Calculated properties

Calculations on SnV$_{2}$I$_{6}$ in P$\bar{3}$1m with r2SCAN+rVV10 yield an elastic shear modulus of 9 GPa and a Young's modulus E of 23 GPa. With r2SCAN, we obtain for Sr$_{2}$Pt$_{8}$As in Amm2 an elastic shear modulus of 56 GPa and a Young's modulus E of 150 GPa. Calculations on CaCoSi in Pnma with r2SCAN yield an elastic shear modulus of 49 GPa and a Young's modulus E of 121 GPa. Calculations on La$_{2}$Ni$_{2}$Al in Immm with r2SCAN yield an elastic shear modulus of 24 GPa and a Young's modulus E of 64 GPa. Calculations on MnNi$_{2}$Sn$_{2}$ in P$\bar{3}$m1 with r2SCAN yield an elastic shear modulus of 54 GPa and a Young's modulus E of 140 GPa. Calculations on TcTe$_{7}$S$_{4}$O$_{27}$F in P1 with r2SCAN+rVV10 yield an elastic shear modulus of 19 GPa and a Young's modulus E of 48 GPa. With r2SCAN, we obtain for anticotunnite Mg$_{2}$Ge an elastic shear modulus of 29 GPa and a Young's modulus E of 75 GPa. In the lab, Mg2Ge (Fm-3m) shows a shear modulus of 46.9 GPa (single crystal, isotropic average of measured single-crystal elastic constants). Calculations on MgPtAu$_{4}$Sc$_{2}$O$_{8}$ in C2/m with r2SCAN yield an elastic shear modulus of 43 GPa and a Young's modulus E of 118 GPa. With PBEsol, we obtain for TaB in Cmcm an elastic shear modulus of 227 GPa and a Young's modulus E of 545 GPa. Calculations on Ti$_{2}$GaO in P6$_{3}$/mmc with r2SCAN yield an elastic shear modulus of 91 GPa and a Young's modulus E of 230 GPa. Calculations on wurtz-stannite Cu$_{2}$HgSiS$_{4}$ with r2SCAN yield an elastic shear modulus of 30 GPa and a Young's modulus E of 81 GPa. Calculations on K$_{7}$Mo$_{3}$O$_{13}$ in P$\bar{1}$ with r2SCAN+U yield an elastic shear modulus of 12 GPa and a Young's modulus E of 31 GPa. Calculations on LuHf2O5I in P21/c with r2SCAN yield an elastic shear modulus of 33 GPa and a Young's modulus E of 83 GPa. With r2SCAN, we obtain for LiZr$_{3}$Pt$_{2}$N in Fd$\bar{3}$m an elastic shear modulus of 77 GPa and a Young's modulus E of 201 GPa. Calculations on Rb2CoAs2O7 in P-421m with r2SCAN+U yield an elastic shear modulus of 21 GPa and a Young's modulus E of 55 GPa. With r2SCAN, we obtain for Zr$_{5}$CTe$_{3}$ in C2/m an elastic shear modulus of 40 GPa and a Young's modulus E of 102 GPa.